Simulation summary

compound & space group & case & method & remark & result & measured \\
\hline
silver telluride AgTe & F-43m, no. 216 & - & r²SCAN & doubtful: it includes the strain energy of another functional's geometry & formation energy 0.07 eV per atom & - \\
molybdenum monocarbide & Fm-3m, no. 225 & on the lattice of VC & LDA & doubtful & mean Fermi velocity 7.004 10⁵ m/s & - \\
cubic RbCdCl3 & Pm-3m & - & PBEsol+D3 & - & calculated smallest direct gap 2.388 eV & - \\
HgSiN2 & P3m1, no. 156 & at 10 GPa & r²SCAN & - & calculated band gap 0.00 eV & - \\
ordered CuScS1.5Se0.5 & C2, no. 5 & - & r2SCANh & - & calculated band gap 1.96 eV & - \\
molybdenum nickel phosphide Mo2Ni3P & P6_3/mmc, no. 194 & -2.25% biaxial strain in the (10-10) plane & WC & - & calculated band gap 0.00 eV & - \\
Hf3TiO8 & P-43m & - & r²SCAN & - & calculated band gap 3.78 eV & - \\
aluminum tantalate & P-4m2, no. 115 & - & r2SCAN+D3(BJ) & - & calculated band gap 3.53 eV & - \\
ordered Hf0.8Zr0.2C & R-3m, no. 166 & - & PBE & - & density of states within about 0.2 eV of the Fermi level 0.142 states/eV per atom & - \\
ordered AlP0.5As0.5 & F-43m, no. 216 & - & TPSS & doubtful: it includes the strain energy of another functional's geometry & energy relative to the R3m order -0.009 meV/atom & - \\
yttrium bismuth aluminum oxide YBiAl2O6 & I-42m, no. 121 & - & HSE06@PBE & - & calculated band gap 3.89 eV & - \\
thallium chloride Tl4Cl7 & R-3m, no. 166 & at 4 GPa & r²SCAN & - & hole mass (harmonic mean over directions) 1.603 m_e & - \\
Ta2NbN3 & Pmm2 & +3% uniaxial strain along [010] & PBEsol & - & longest distance from Ta to its first shell of neighbours 2.174 Å; mean transverse strain -0.751 % & - \\
beta-quartz germanium dioxide & - & at 4 GPa & r2SCAN+D3(BJ) & - & calculated band gap 4.12 eV & GeO2 (rutile, P42/mnm) at ambient pressure: band gap = 4.6 eV (single crystal, spectroscopic ellipsometry) \\
ordered In0.5Ga0.25Al0.25P & Pm, no. 6 & - & optB88-vdW & - & volume 23.6 Å³ per atom & - \\
tin zinc oxide SnZnO2 & R-3m, no. 166 & - & MACE-MPA-0 (machine-learned potential) & - & formation energy -1.09 eV per atom & - \\
zirconium molybdenum nitride Zr2MoN3 & P-3m1, no. 164 & -2.4% uniaxial strain along [0001], other dimensions held & PBEsol & - & calculated band gap 0.00 eV & - \\
tin bismuth telluride SnBi2Te4 & - & nanosheet & PBE & - & electron affinity 4.40 eV & - \\
ordered Sc0.5In0.5N & Cm, no. 8 & - & MS2 & - & calculated smallest direct gap 1.450 eV & - \\
rubidium manganese selenide Rb2MnSe2 & Ibam, no. 72 & on the lattice of Rb2MnS2 & PBE & - & largest spin moment on one atom 4.195 μB & - \\
strontium magnesium sulfide SrMgS2 & R-3m, no. 166 & -1% uniaxial strain along [11-20] & PBE & without LO-TO splitting & highest zone-center phonon frequency 273 cm⁻¹ & - \\
ordered W0.375Mo0.625N & P-3m1, no. 164 & at 6 GPa & PBEsol & - & density of states within about 0.4 eV of the Fermi level 0.367 states/eV per atom & - \\
vanadium tungsten oxide VWO5 & Pmn2_1, no. 31 & +1.2% biaxial strain in the (001) plane & PBEsol & - & density of states within about 0.4 eV of the Fermi level 0.235 states/eV per atom; spin polarisation near the Fermi level 66.75 %; largest spin moment on one atom 0.693 μB; energy relative to the unstrained cell 2.863 meV/atom; mean in-plane stress, positive in tension 3.312 GPa & - \\
Zn2AsBr & R3m, no. 160 & - & LDA & - & volume 23.6 Å³ per atom & - \\
molybdenum diselenide & - & nanosheet & r²SCAN & - & ionization potential 5.58 eV & - \\
tetragonal CsPb2Br5 & I4/mcm, no. 140 & - & HSE06@PBE & - & calculated band gap 3.94 eV & optical gap = 3.26 eV (tetragonal, powder, UV-visible absorption spectroscopy) \\
magnesium hafnium oxide MgHf2O5 & Cmcm, no. 63 & +1% biaxial strain in the (010) plane & PBEsol & doubtful & hole mass (harmonic mean over directions) 1.043 m_e & - \\
ordered Sn1.5Ge0.5C & P6_3mc, no. 186 & -0.75% biaxial strain in the (0001) plane & optB88-vdW & - & density of states within about 0.4 eV of the Fermi level 0.222 states/eV per atom & - \\
In3GaN4 & C2/m & -1.6% biaxial strain in the (001) plane & PBEsol & - & volume 11.6 Å³ per atom & - \\
BiInO2Se & I4mm, no. 107 & - & r²SCAN & doubtful: the gap is so narrow that the bands may be crossed or inverted & calculated smallest direct gap 1.103 eV & - \\
hafnium zirconium vanadium telluride HfZrVTe6 & P3m1, no. 156 & - & PBE+D3(BJ) & - & density 7.484 g/cm³; mean distance to the nearest neighbour 2.817 Å; lattice constant a 3.795 Å; lattice constant c 19.32 Å; mean distance from the Te site to its 3 nearest neighbours 2.817 Å & - \\
W3Mo2 & Fmmm & -3.6% biaxial strain in the (100) plane & PBEsol & - & lattice constant a 3.243 Å; lattice constant b 4.289 Å; lattice constant c 21.47 Å; density 16.54 g/cm³; mean distance to the nearest neighbour 2.687 Å; shortest distance from Mo to its first shell of neighbours 2.686 Å & - \\